Computed values

- monoclinic C$_{16}$H$_{16}$ (space group P2$_1$/c, #14): r2SCAN+rVV10 formation energy -0.07 eV/atom
- Ga2TeSeS (space group Cc): r2SCAN+rVV10 formation energy -0.60 eV/atom
- hexagonal Sn$_3$Th$_5$ (space group P6$_3$/mcm, #193): DFT-r2SCAN formation energy -0.56 eV/atom [experimental value: formation enthalpy -0.661 eV per atom (give or take 0.021, by direct synthesis calorimetry)]
- YPdPtAl (space group P-3m1): DFT-r2SCAN formation energy -1.12 eV/atom
- cubic Co$_{21}$Ge$_2$B$_6$ (space group Fm-3m, #225): DFT-r2SCAN formation energy -0.11 eV/atom
- monoclinic Np$_2$CaRb$_3$S$_6$ (space group C2/m, #12): r2SCAN+rVV10 formation energy -1.94 eV/atom
- monoclinic Ga$_2$CdTeO$_6$ (space group C2/c, #15): DFT-r2SCAN formation energy -1.60 eV/atom
- orthorhombic GaNdO$_3$: DFT-r2SCAN formation energy -2.93 eV/atom
- tetragonal Rh$_6$TaTi (space group P4/mmm, #123): DFT-r2SCAN formation energy -0.67 eV/atom
- Zr2Co2Al (space group P4/mbm): DFT-r2SCAN formation energy -0.36 eV/atom
- La4Pd2Au5 (space group P2/m): DFT-r2SCAN formation energy -0.86 eV/atom
- La2Pd3AgSi4 (space group P-4m2): DFT-r2SCAN formation energy -0.81 eV/atom
- monoclinic OsC$_3$O$_3$Cl$_2$ (space group C2/m, #12): r2SCAN+rVV10 formation energy -0.88 eV/atom
- orthorhombic LiFr$_2$AsO$_4$ (space group Cmc2$_1$, #36): DFT-r2SCAN formation energy -1.89 eV/atom
- tetragonal ZnLa$_2$Si$_2$ (space group P4/mbm, #127): DFT-r2SCAN formation energy -0.63 eV/atom
- Co6NiPt (space group C2/m): DFT-r2SCAN formation energy -0.03 eV/atom
- orthorhombic Pd$_2$Rh$_3$Fe$_3$ (space group Immm, #71): DFT-r2SCAN formation energy -0.14 eV/atom
- NiTeO4 (space group Imma): r2SCAN+U formation energy -1.05 eV/atom
- triclinic MnPO$_3$F·2H$_2$O (space group P-1, #2): r2SCAN+U+rVV10 formation energy -1.83 eV/atom
- Sc2Cu2Si3 (space group Cmcm): DFT-r2SCAN formation energy -0.63 eV/atom
- tetragonal V$_2$Sc$_2$Ge$_2$C (space group I4/mmm, #139): DFT-r2SCAN formation energy -0.78 eV/atom
- CaMgAsCl (space group R-3m): r2SCAN+rVV10 formation energy -1.74 eV/atom
- monoclinic U$_2$CeNa$_3$Se$_6$ (space group C2/m, #12): r2SCAN+rVV10 formation energy -1.69 eV/atom
- orthorhombic C$_5$H$_9$O$_4$PS (space group Pna2$_1$, #33): r2SCAN+rVV10 formation energy -0.55 eV/atom